DFT results

Q: What does PBE give for hexagonal H3O3Y (P63/m) (same cell size and shape as GdH3O3)?
A: The avg. NN distance r_NN is 1.184 Å and the mean distance d_avg of the 15 nearest atoms from the Y site is 2.601 Å.

Q: What does PBE give for monoclinic Ge3N8PbSi2 (Pm)?
A: The mass density is 5.509 g/cm^3, the avg. NN distance r_NN is 1.817 Å, the a-axis lattice constant is 7.993 Å, the lattice constant b is 3.108 Å, the c lattice constant is 8.157 Å and the interaxial angle β in the conventional cell is 118.0 deg.

Q: What does MACE-MPA-0 (machine-learned potential) give for rhombohedral CNbSiV (R3m)?
A: The C44 is 60.35 GPa, the polycrystalline Poisson's ratio ν (Hill average) is 0.334, the v_L (polycrystal) is 6.708 km/s, the aggregate shear-wave velocity V_S is 3.352 km/s and the θ_D^el is 475.4 K.

Task: estimate the r2SCAN result for wurtzite zinc telluride (P63mc).
Answer: computed band gap 1.8 eV
When ZnTe (P63mc) is measured, the band gap is 2.3 eV (nanostructure, micro-photoluminescence of single nanowires at room temperature).

Q: What does PBE give for trirutile cobalt(II) antimonate?
A: The net spin moment is 0.3 μB/atom.

Task: estimate the PBE result for cubic CoFeNbSi (F-43m).
Answer: near-Fermi-level density of states (DOS, window half-width ≈ 0.2 eV) 0.305 states/eV per atom, mean Fermi speed 2.634 10⁵ m/s, spin polarization around the Fermi energy 87.28 % and maximum local spin moment 1.122 Bohr magnetons

Task: estimate the MACE-MPA-0 (machine-learned potential) result for orthorhombic CoF4Mn (Cmmm) (uniaxial strain ∥ [100]: +0.8%).
Answer: strain energy 0.299 meV/atom and uniaxial stress (tension positive) 0.901 GPa

Task: estimate the PBE result for tetragonal iridium dioxide (IrO2) (P42/mnm) ((001)-plane biaxial strain: -3%).
Answer: strain perpendicular to the (001) plane 1.869 %

Task: estimate the GFN1-xTB (tight binding) result for rhombohedral C8MoSi7 (R3m).
Answer: computed band gap 0.0 eV

Task: estimate the WC result for rock-salt cobalt monohydride.
Answer: near-Fermi-level density of states (DOS, window half-width ≈ 0.2 eV) 0.625 states/eV per atom, mean Fermi speed 3.536 10⁵ m/s, spin polarization around the Fermi energy -54.97 % and maximum local spin moment 1.183 Bohr magnetons
When it is measured, the ordered moment is 1.3 μB (powder, for Co).

Task: estimate the GW (G0W0 from PBE) result for AlCl3 (C2/m).
Answer: computed minimum direct band gap 7.942 eV

Q: What does PBEsol give for B11 CuTi (pressurized to 8 GPa)?
A: The near-Fermi-level density of states (DOS, window half-width ≈ 0.2 eV) is 0.569 states/eV per atom, the mean Fermi speed is 4.019 10⁵ m/s and the temperature of fusion (T_fus) is 1341 K.
When CuTi (B11, P4/nmm) at ambient pressure is measured, the melting point is 985 °C (congruent).

Q: What does LDA give for a freestanding sheet of ordered ZrSe1.5Te0.5 (remark: doubtful)?
A: The E_vac − E_F is 5.3 eV.

Task: estimate the revTPSS result for orthorhombic Ga4Pt (Fmmm).
Answer: near-Fermi-level density of states (DOS, window half-width ≈ 0.4 eV) 0.357 states/eV per atom

Q: What does HSE06 give for a freestanding sheet of In2PbTe4?
A: The computed band gap is 0.3 eV.

Task: estimate the MACE-MPA-0 (machine-learned potential) result for cubic CdDyO6SbSr (F-43m).
Answer: lowest optical phonon frequency at Γ (imaginary shown as negative) -244.0 1/cm